We ran PBE+D3(BJ) on Zn3S2Se (C222) and found that its density ρ is 5.079 g/cm³, its average nearest-neighbor distance is 2.388 angstrom, its lattice constant a is 3.787 angstrom, its cell length b is 6.668 angstrom, its unit-cell edge length c is 8.785 angstrom and its average nearest-neighbor distance at the 2-coordinate Zn site is 2.375 angstrom. We ran GGA-PBE on HfZrGe2O8 (Cm) and found that its density ρ is 5.947 g/cm³, its average nearest-neighbor distance is 1.938 angstrom, its lattice constant a is 10.90 angstrom, its cell length b is 3.867 angstrom, its unit-cell edge length c is 7.694 angstrom and its interaxial angle β in the conventional cell is 110.8 degrees. We ran DFT-LDA on Cs2NaBiF6 (Fm-3m) and found that its density ρ is 5.714 g/cm³, its average nearest-neighbor distance is 2.411 angstrom, its lattice constant a is 8.926 angstrom and its average nearest-neighbor distance at the 6-coordinate Bi site is 2.240 angstrom. In experiments on it, a = 9.19 Å (diffraction). We ran GGA-PBEsol on PtRu5 (P-3m1) and found that its density ρ is 14.21 g/cm³, its average nearest-neighbor distance is 2.630 angstrom, its lattice constant a is 2.678 angstrom, its unit-cell edge length c is 13.18 angstrom and its average nearest-neighbor distance at the 12-coordinate Ru site is 2.674 angstrom. When Pb2NbRuO6 (P4/mmm) is calculated with GGA-PBE, the density ρ is 8.920 g/cm³, the average nearest-neighbor distance is 2.143 angstrom, the lattice constant a is 4.047 angstrom, the unit-cell edge length c is 8.006 angstrom and the average nearest-neighbor distance at the 6-coordinate Ru site is 2.027 angstrom. When AuB3Sb3 (Pm) is calculated with GGA-PBE, the density ρ is 6.269 g/cm³, the average nearest-neighbor distance is 2.004 angstrom, the lattice constant a is 6.501 angstrom, the cell length b is 4.081 angstrom, the unit-cell edge length c is 6.716 angstrom and the interaxial angle β in the conventional cell is 117.9 degrees. When GeHf3C3Sn (P3m1) (at 6 GPa) is calculated with GGA-PBEsol, the density ρ is 9.435 g/cm³, the average nearest-neighbor distance is 2.225 angstrom and the mean first-shell distance at the Hf site is 2.195 angstrom. We ran PBE+D3(BJ) on VSSe (P3m1) and found that its density ρ is 5.157 g/cm³, its average nearest-neighbor distance is 2.378 angstrom, its lattice constant a is 3.225 angstrom, its unit-cell edge length c is 5.792 angstrom and its average nearest-neighbor distance at the 6-coordinate V site is 2.403 angstrom.